First-principles data

Q: What does r²SCAN give for Ni4In (space group Immm) (NM calculation)?
A: The volume is 12.3 Å³/atom.

Q: What does BLYP give for ZnCo3Mn5Nb3 (space group P3m1)?
A: The density of states within about 0.4 eV of the Fermi level is 1.157 states/eV per atom, the spin polarisation near the Fermi level is -4.51 % and the largest spin moment on one atom is 0.859 μB.

Task: estimate the PET-OMat-S (machine-learned potential) result for Ti2CrCoPt2Al2 (space group P4mm).
Answer: energy relative to the P-4m2 order 45.13 meV/atom

Task: estimate the PBEsol+SOC result for Ag2Cr3TaS8 (space group R-3m) (spins parallel).
Answer: largest spin moment on one atom 2.804 μB and largest orbital moment on one atom, in size 0.029 μB

Task: estimate the rev-vdW-DF2 result for Pt2Sn2TaS10 (space group C2/m) (lattice fixed to that of TaSn2Pt2Se10).
Answer: density of states within about 0.4 eV of the Fermi level 0.290 states/eV per atom

Q: What does r²SCAN give for BiCdBaNa (space group P4/nmm)?
A: The bulk modulus is 22 GPa.

Task: estimate the SevenNet-0 (machine-learned potential) result for IrNi7Ge4 (space group P-3m1).
Answer: formation energy -0.29 eV/atom

Q: What does PBEsol+DMFT give for Cu2Ni3Ir (space group P-3m1)?
A: The largest lasting moment of a d shell in the paramagnet is 0.214 μB, the largest instantaneous moment of a d shell is 1.046 μB and the mass enhancement of the quasiparticles is 1.551.

Q: What does HSE06 give for Al3CuP2Se2 (space group P-4m2)?
A: The calculated smallest direct gap is 1.927 eV, the shear modulus (Hill average) is 38.28 GPa, the Young's modulus (Hill average) is 98.67 GPa, the elastic constant C11 is 142.7 GPa, the elastic constant C12 is 34.74 GPa and the elastic constant C13 is 59.50 GPa.

Q: What does GGA-PBEsol give for In2O3 (space group C2/m) (external pressure of 4 GPa)?
A: The volume is 12.0 Å³/atom.
As measured, In2O3 (R-3c) at ambient pressure has a volume of 12.61 Å³/atom (diffraction).

Q: What does GW (G0W0 from PBEsol) give for RbTl2AsF6 (space group Fm-3m)?
A: The calculated band gap is 4.14 eV.

Task: estimate the r²SCAN result for Hg2Cd2MgSe5 (space group I-4m2).
Answer: volume 28.6 Å³/atom

Task: estimate the GGA-PBEsol result for YCuSTe (space group R-3m).
Answer: lattice constant a 4.343 Å, lattice constant c 33.44 Å, density 5.692 g/cm³ and mean distance to the nearest neighbour 2.627 Å

Task: estimate the HISS result for Al3Ni3Ru2Si2 (space group Amm2) (under biaxial strain of +3% in the (001) plane).
Answer: calculated band gap 0.00 eV

Q: What does TM give for Sn2Co2Au (space group Pmma)?
A: The magnetic moment is 0.16 μB/atom.

Task: estimate the PET-OMat-S (machine-learned potential) result for PdCoFe10 (space group C2/m) (under uniaxial strain of -2% in the [010] direction).
Answer: volume 11.9 Å³/atom